First-principles data

[PBEsol+D3] HgZn2SSe2 (P3m1): ΔE_f = -0.5 eV atom⁻¹
[TM] TiOsP (P-62m) (remark: doubtful: it includes the strain energy of another functional's geometry): ΔE_f = -0.9 eV atom⁻¹
[RPA@r2SCAN] LaAl (Pm-3m): ΔE_f = -0.4 eV atom⁻¹
[DFT (PBEsol)] La2CdCu (Amm2): ΔE_f = -0.1 eV atom⁻¹
[DFT (r2SCAN)] CaLaCu2As2 (P-3m1): ΔE_f = -1.0 eV atom⁻¹
[PET-OMat-S (machine-learned potential)] FeRh4 (I4/m) (remark: not the ground state): ΔE_f = 0.0 eV atom⁻¹
[MACE-MPA-0 (machine-learned potential)] Cu2AlGa3O8 (R-3m): ΔE_f = -1.8 eV atom⁻¹
[SevenNet-0 (machine-learned potential)] Ir2PdLi3 (Cmmm): ΔE_f = -0.1 eV atom⁻¹
[DFT (LDA)] InGa2Te2Se (Cm) (remark: doubtful: it includes the strain energy of another functional's geometry): ΔE_f = -0.3 eV atom⁻¹
[PET-OMAD-S (machine-learned potential)] ordered LaTa0.5Nb0.5Se4 (C2): ΔE_f = -1.1 eV atom⁻¹
[SevenNet-l3i5 (machine-learned potential)] Ag2HgSnSe4 (I-42m): ΔE_f = -0.3 eV atom⁻¹
[r2SCAN+D3(BJ)] ordered SnS0.5Se1.5 (C2/m): ΔE_f = -0.5 eV atom⁻¹
[WC] ordered Cd0.6Hg0.4Te (R3m): ΔE_f = -0.2 eV atom⁻¹
[SevenNet-l3i5 (machine-learned potential)] RbCa2BO3Br2 (R32): ΔE_f = -2.5 eV atom⁻¹
[SCAN+rVV10] AgCuSn2 (P4/mmm) (remark: doubtful: it includes the strain energy of another functional's geometry): ΔE_f = 0.2 eV atom⁻¹
[MACE-MPA-0 (machine-learned potential)] La3CoSb (Pm-3m): ΔE_f = -0.6 eV atom⁻¹
[SOGGA] Y2Ni2Sn (Immm) (remark: doubtful: it includes the strain energy of another functional's geometry): ΔE_f = -0.6 eV atom⁻¹
[DFT (LDA)] SrNiGe3 (I4mm): ΔE_f = -0.6 eV atom⁻¹
[vdW-DF2] Sn3Se4Te2 (P-3m1): ΔE_f = -0.2 eV atom⁻¹
[DFT (LDA)] TiTaPtAl3 (Amm2): ΔE_f = -0.6 eV atom⁻¹
[r2SCAN+rVV10] Rb2In2PbSn (P4mm) (remark: doubtful: it includes the strain energy of another functional's geometry): ΔE_f = -0.3 eV atom⁻¹
[DFT (r2SCAN)] ScZrSnN (P-3m1): ΔE_f = -1.3 eV atom⁻¹
[MS0] Al2TaC3 (P-3m1): ΔE_f = 0.1 eV atom⁻¹
[PET-OMAD-S+D3(BJ) (machine-learned potential)] Ag2ZnSnS4 (I-42m): ΔE_f = -0.4 eV atom⁻¹
[DFT (PBEsol)] LaPdAl4Ge2 (R-3m): ΔE_f = -0.6 eV atom⁻¹
[DFT (r2SCAN)] Ba3La4O9 (R-3): ΔE_f = -3.3 eV atom⁻¹
[MS1] Ag4PbSiS6 (Cm): ΔE_f = -0.2 eV atom⁻¹
[rev-vdW-DF2] wurtzite BeS (P63mc): ΔE_f = -1.2 eV atom⁻¹ [experimental value: BeS (F-43m): formation enthalpy = -233 kJ/mol (298 K, thermochemical tables)]
[BEEF-vdW] Sr2Mg5Ga3 (Amm2): ΔE_f = -0.2 eV atom⁻¹
[MS-B86bl] CaMgS2O8 (P-3m1): ΔE_f = -2.0 eV atom⁻¹
[DFT (PBEsol)] Hf2CB (P4/nmm): ΔE_f = -0.7 eV atom⁻¹
[hybrid DFT (HSE06)] MgZr2Ti (P4/mmm): ΔE_f = 0.0 eV atom⁻¹